Calculated properties

## AgCuNi₂O₄ (P6̄m2)
SCAN+rVV10 results
theoretical E_g: 0.0 eV

## Zr₄AsO₂S (P6̄m2)
HSEsol results
theoretical E_g: 0.0 eV

## Ba₂Ag₃Ga (Pmm2)
r2SCAN results
theoretical E_g: 0.0 eV

## InGa₃N₄ (R3m)
PBEsol0 results
theoretical E_g: 2.5 eV
experiment: In0.25Ga0.75N (alloy, wurtzite, P63mc): band gap 2.71 eV (film, spectroscopic ellipsometry)

## SrO3 (Aea2), at 10 GPa
optPBE-vdW results
theoretical E_g: 2.2 eV

## In₃Ga₂AlP₆ (C222)
PBEsol results
theoretical E_g: 1.2 eV

## RbLi₂F₃ (I4/mmm)
HSE06 results
theoretical E_g: 9.5 eV

## In₂TaAsO₈ (Cmmm), same cell size and shape as Ga₂TaAsO₈
HSE06 results
theoretical E_g: 3.6 eV

## SnSi7 (P-4m2), +1.2% biaxial strain in the (001) plane
PBE0 results
theoretical E_g: 1.5 eV

## La₃AlO (Pm3̄m), +2.25% shear, axes [110] and [001]
PBEsol results
theoretical E_g: 0.0 eV

## HfZrSnS6 (Cm), +1% biaxial strain in the (001) plane
evGW0@PBEsol results
theoretical E_g: 1.5 eV

## RbCsAu4P2 (I-4m2)
HISS+SOC results
theoretical E_g: 1.8 eV